{"compound": "In3PAs2", "space_group": "#156", "method": "PET-OMat-S (machine-learned potential)", "volume [Å³/atom]": 29}
{"compound": "MoRu", "space_group": "P-6m2", "method": "DFT (PBE)", "volume [Å³/atom]": 15}
{"compound": "GeBi2Te4", "space_group": "#160", "method": "DFT-LDA", "volume [Å³/atom]": 31, "measured": "GeBi2Te4 (R-3m): volume = 29.61 Å³/atom (diffraction)"}
{"compound": "AlGaAs2", "space_group": "#156", "method": "SevenNet-l3i5 (machine-learned potential)", "volume [Å³/atom]": 24}
{"compound": "ReHgO3", "space_group": "#221", "method": "r2SCAN meta-GGA", "volume [Å³/atom]": 12}
{"compound": "HfTiCrN3", "space_group": "#107", "method": "PET-OMat-S (machine-learned potential)", "volume [Å³/atom]": 10}
{"compound": "high quartz (silicon dioxide)", "method": "MACE-MPA-0+D3(BJ) (machine-learned potential)", "volume [Å³/atom]": 14, "measured": "volume = 13.23 Å³/atom (diffraction)"}
{"compound": "RuPbO4", "space_group": "#113", "method": "DFT (PBEsol)", "volume [Å³/atom]": 12}
{"compound": "In3NP2", "space_group": "Pm", "method": "r2SCAN meta-GGA", "volume [Å³/atom]": 22}
{"compound": "Cd2ZnTe3", "space_group": "C2", "method": "r2SCAN meta-GGA", "volume [Å³/atom]": 33}
{"compound": "HgCd2STe2", "space_group": "#44", "method": "Stillinger-Weber (force field)", "volume [Å³/atom]": 31}
{"compound": "Al5InN3P3", "space_group": "P31m", "method": "DFT (PBE)", "volume [Å³/atom]": 16}
{"compound": "Mg2STe", "space_group": "#8", "method": "DFT (PBE)", "volume [Å³/atom]": 28}
{"compound": "zinc-blende gallium antimonide", "method": "r2SCAN meta-GGA", "volume [Å³/atom]": 29}
{"compound": "Al2GaPAs2", "space_group": "#156", "method": "DFT (PBEsol)", "volume [Å³/atom]": 22}
{"compound": "Hf2ZrCN2", "space_group": "#5", "method": "DFT (PBE)", "volume [Å³/atom]": 12}